{"compound": "hexagonal Sn3NbSe8", "space_group": "No. 187", "system": "-2.4% uniaxial strain along [11-20]", "method": "PBE+D3(BJ)", "lattice constant c [Å]": 23.66, "density [g/cm³]": 6.469, "mean distance to the nearest neighbour [Å]": 2.719, "shortest distance from Se to its first shell of neighbours [Å]": 2.639, "longest distance from Se to its first shell of neighbours [Å]": 2.779, "mean transverse strain [%]": 0.672}
{"compound": "trigonal NiCo4Rh", "space_group": "No. 156", "system": "+2.25% uniaxial strain along [1-100], other dimensions held", "method": "BLYP", "magnetic moment [μB per atom]": 1.3}
{"compound": "CuAlI3Br", "space_group": "Cm", "system": "at 1.5 GPa", "method": "HSE03", "calculated smallest direct gap [eV]": 1.619}
{"compound": "orthorhombic NbOTe", "space_group": "No. 31", "method": "GGA-PBEsol", "formation energy [eV per atom]": -1.3}
{"compound": "rhombohedral antimony triiodide (SbI3)", "space_group": "No. 148", "system": "on the lattice of AsI3", "method": "r2SCAN+D3(BJ)", "remark": "doubtful", "hole mass (harmonic mean over directions) [m_e]": 1.065}
{"compound": "tetragonal SnTiBa2O6", "space_group": "No. 123", "system": "-2.25% biaxial strain in the (110) plane", "method": "GGA-PBEsol", "remark": "doubtful", "energy relative to the unstrained cell [meV/atom]": 15.99}
{"compound": "TaNbCN", "space_group": "P3m1", "system": "+2.4% biaxial strain in the (11-20) plane", "method": "GGA-PBEsol", "strain normal to the (11-20) plane [%]": -2.952}
{"compound": "InAl2P3", "space_group": "P3m1", "method": "SevenNet-l3i5 (machine-learned potential)", "volume [Å³ per atom]": 23}
{"compound": "ordered NbSeS0.5Te0.5", "system": "isolated sheet", "method": "PW91", "remark": "doubtful", "work function [eV]": 5.3}
{"compound": "SiGe5N8", "space_group": "Pm", "system": "+1.5% biaxial strain in the (001) plane", "method": "HSE06@PBE", "calculated band gap [eV]": 3.8}
{"compound": "trigonal PbSi3C2Ge2", "space_group": "No. 156", "method": "PET-MAD-S 1.6 (machine-learned potential)", "formation energy [eV per atom]": 0.3}
{"compound": "trigonal ordered Mg0.5Zn0.5O", "space_group": "No. 156", "measured": "Mg0.5Zn0.5O (alloy, P63mc): band gap = 4.5 eV (film)", "method": "GW (G0W0@PBE)", "calculated smallest direct gap [eV]": 3.709}